Compound	Symmetry	System	Theory	Result	experiment
AlAuSiSe4	I-4	-	HISS	C13 35.10 GPa; C33 69.51 GPa; C44 32.39 GPa; νH 0.257; polycrystalline P-wave velocity 3.715 km s⁻¹; polycrystalline transverse sound velocity 2.124 km s⁻¹	-
ZnGeSe	P3m1	-	DFT (PBEsol)	C13 54.10 GPa; C33 112.4 GPa; C44 42.97 GPa; νH 0.287; polycrystalline P-wave velocity 4.193 km s⁻¹; polycrystalline transverse sound velocity 2.292 km s⁻¹	-
Pd2PtMg	P4/mmm	-	r2SCAN meta-GGA	C13 145.6 GPa; C33 206.9 GPa; C44 81.25 GPa; νH 0.351; polycrystalline P-wave velocity 4.451 km s⁻¹; polycrystalline transverse sound velocity 2.134 km s⁻¹	-
Hf2MoCd	P4/mmm	on the lattice of Hf2MoIn	r2SCAN meta-GGA	C13 89.08 GPa; C33 147.9 GPa; C44 46.02 GPa; νH 0.322; polycrystalline P-wave velocity 3.970 km s⁻¹; polycrystalline transverse sound velocity 2.034 km s⁻¹	-
Mg4ZnSeTe4	I-4m2	-	DFT (PBEsol)	C13 35.14 GPa; C33 52.08 GPa; C44 18.30 GPa; νH 0.348; polycrystalline P-wave velocity 3.822 km s⁻¹; polycrystalline transverse sound velocity 1.845 km s⁻¹	-
Hf2SSe3	P3m1	-	rev-vdW-DF2	C13 8.81 GPa; C33 39.77 GPa; C44 11.87 GPa; νH 0.213	-
Al4Co3	I4/mmm	-	DFT (PBEsol)	C13 118.8 GPa; C33 205.0 GPa; C44 131.5 GPa; largest on-site spin moment 0.989 Bohr magnetons; νH 0.298; polycrystalline P-wave velocity 6.689 km s⁻¹	-
Sr2SeI2	P-3m1	-	rev-vdW-DF2	C13 10.24 GPa; C33 23.99 GPa; C44 6.78 GPa; median photon energy hν for optical transitions 6.238 eV; νH 0.274	-
Ba2AlO3Br	P4/nmm	-	DFT (PBEsol)	C13 19.86 GPa; C33 26.07 GPa; C44 20.08 GPa; νH 0.208; polycrystalline P-wave velocity 3.686 km s⁻¹; polycrystalline transverse sound velocity 2.238 km s⁻¹	-
MgPbSnS3	P3m1	-	r2SCAN meta-GGA	C13 47.19 GPa; C33 106.3 GPa; C44 43.82 GPa; νH 0.282; polycrystalline P-wave velocity 4.491 km s⁻¹; polycrystalline transverse sound velocity 2.476 km s⁻¹	-
AlB2-type chromium diboride	P6/mmm	-	DFT-LDA	C13 220.8 GPa; C33 401.3 GPa; C44 195.5 GPa; largest on-site spin moment 0.000 Bohr magnetons; νH 0.262; polycrystalline P-wave velocity 9.986 km s⁻¹	C13 = 119.7 GPa (single crystal, 300 K, rectangular parallelepiped resonance), C33 = 343.3 GPa (single crystal, 300 K, rectangular parallelepiped resonance), C44 = 143.1 GPa (single crystal, 300 K, rectangular parallelepiped resonance), ordered moment = 0.5 μB (for Cr, in a cycloidal order, by neutron scattering, on a very thin sample), Poisson's ratio = 0.206 (single crystal, 300 K, rectangular parallelepiped resonance)
Cu2NiBa	R-3m	-	HSE06 hybrid DFT	C13 16.34 GPa; C33 93.16 GPa; C44 7.36 GPa; νH 0.339	-
FeNi12Ag3	P4/mmm	-	DFT (PBEsol)	C13 165.1 GPa; C33 265.0 GPa; C44 116.2 GPa; largest on-site spin moment 2.787 Bohr magnetons; νH 0.314; polycrystalline P-wave velocity 5.668 km s⁻¹	-
Bi2MgCaRb2	P-4m2	-	optB88-vdW	C13 12.41 GPa; C33 31.89 GPa; C44 8.13 GPa; νH 0.264; polycrystalline P-wave velocity 2.738 km s⁻¹; polycrystalline transverse sound velocity 1.552 km s⁻¹	-
Ni2TaZn	P4/mmm	-	r2SCAN meta-GGA	C13 164.3 GPa; C33 234.3 GPa; C44 123.9 GPa; νH 0.331; polycrystalline P-wave velocity 4.955 km s⁻¹; polycrystalline transverse sound velocity 2.489 km s⁻¹	-
ReNbS3Se	P3m1	-	rVV10	C13 25.54 GPa; C33 54.99 GPa; C44 17.14 GPa; largest on-site spin moment 0.507 Bohr magnetons; νH 0.383	-
MgK2Rb2P2	R-3m	-	DFT (PBEsol)	C13 6.45 GPa; C33 36.67 GPa; C44 4.93 GPa; νH 0.301; polycrystalline P-wave velocity 3.431 km s⁻¹; polycrystalline transverse sound velocity 1.831 km s⁻¹	-
lanthanum lutetium oxide	P3m1	-	r2SCAN meta-GGA	C13 88.39 GPa; C33 154.4 GPa; C44 74.09 GPa; νH 0.384; polycrystalline P-wave velocity 4.703 km s⁻¹; polycrystalline transverse sound velocity 2.044 km s⁻¹	-
Al3InSbAs3	P3m1	-	r2SCAN meta-GGA	C13 31.43 GPa; C33 138.8 GPa; C44 29.07 GPa; νH 0.267; estimated Vickers hardness (empirical correlation) 5.391 GPa; polycrystalline P-wave velocity 5.077 km s⁻¹	-
Sr3Bi2Se4Te2	R-3m	-	HSE06+D3(BJ)	C13 31.99 GPa; C33 64.63 GPa; C44 39.64 GPa; νH 0.241	-
MnEu2H6	P-3m1	-	DFT (PBEsol)	C13 37.09 GPa; C33 98.85 GPa; C44 34.35 GPa; largest on-site spin moment 6.562 Bohr magnetons; νH 0.246; polycrystalline P-wave velocity 4.088 km s⁻¹	-
Mn2CSb	P63/mmc	-	r2SCAN meta-GGA	C13 58.57 GPa; C33 135.9 GPa; C44 9.30 GPa; largest on-site spin moment 2.668 Bohr magnetons; νH 0.385	-
Sc2OsCu	P4/mmm	-	DFT (PBEsol)	C13 91.55 GPa; C33 158.3 GPa; C44 64.94 GPa; νH 0.300; polycrystalline P-wave velocity 4.834 km s⁻¹; polycrystalline transverse sound velocity 2.585 km s⁻¹	-
Ba3As2Bi	P-62m	-	r2SCAN meta-GGA	C13 19.19 GPa; C33 53.21 GPa; C44 16.33 GPa; νH 0.298; polycrystalline P-wave velocity 3.128 km s⁻¹; polycrystalline transverse sound velocity 1.679 km s⁻¹	-
Al2CuTi	P4/mmm	fixed TiPtAl2 cell	r2SCAN meta-GGA	C13 77.94 GPa; C33 144.5 GPa; C44 99.83 GPa; νH 0.233; polycrystalline P-wave velocity 6.525 km s⁻¹; polycrystalline transverse sound velocity 3.851 km s⁻¹	-
LiNaFr2Se2	P-4m2	-	DFT (PBEsol)	C13 15.40 GPa; C33 28.04 GPa; C44 9.94 GPa; νH 0.276; polycrystalline P-wave velocity 2.502 km s⁻¹; polycrystalline transverse sound velocity 1.392 km s⁻¹	-
Sc2TeS	P4/mmm	-	r2SCAN meta-GGA	C13 23.04 GPa; C33 197.5 GPa; C44 20.73 GPa; νH 0.290; polycrystalline P-wave velocity 5.295 km s⁻¹; polycrystalline transverse sound velocity 2.882 km s⁻¹	-
TaCuGa2	P4/mmm	-	DFT (PBEsol)	C13 114.8 GPa; C33 265.0 GPa; C44 87.07 GPa; νH 0.284; polycrystalline P-wave velocity 4.972 km s⁻¹; polycrystalline transverse sound velocity 2.732 km s⁻¹	-
Li2V2Se3S	P3m1	-	DFT (PBEsol)	C13 37.00 GPa; C33 122.2 GPa; C44 47.52 GPa; νH 0.215; polycrystalline P-wave velocity 5.389 km s⁻¹; polycrystalline transverse sound velocity 3.246 km s⁻¹	-
Pt9FeMo2	P4/mmm	fixed Cr2FePt9 cell	r2SCAN meta-GGA	C13 241.0 GPa; C33 387.4 GPa; C44 133.1 GPa; largest on-site spin moment 3.564 Bohr magnetons; νH 0.348; polycrystalline P-wave velocity 4.780 km s⁻¹	-
germanium disulfide	P3121	-	DFT (PBEsol)	C13 10.08 GPa; C33 98.39 GPa; C44 18.23 GPa; νH 0.341; polycrystalline P-wave velocity 3.521 km s⁻¹; polycrystalline transverse sound velocity 1.730 km s⁻¹	-
Sn4AgCo15	P4/mmm	-	DFT (PBEsol)	C13 167.8 GPa; C33 252.2 GPa; C44 100.4 GPa; largest on-site spin moment 1.753 Bohr magnetons; νH 0.339; polycrystalline P-wave velocity 5.436 km s⁻¹	-